{"formula": "hexagonal ScAgO2", "sg": "P6_3/mmc", "xc": "HSEsol", "calculated largest Eg near the Fermi energy [eV]": 3.472, "calculated HOMO-LUMO gap [eV]": 3.472, "expt.": "ScAgO2 (R-3m): optical gap = 3.8 eV (powder, diffuse reflectance)"}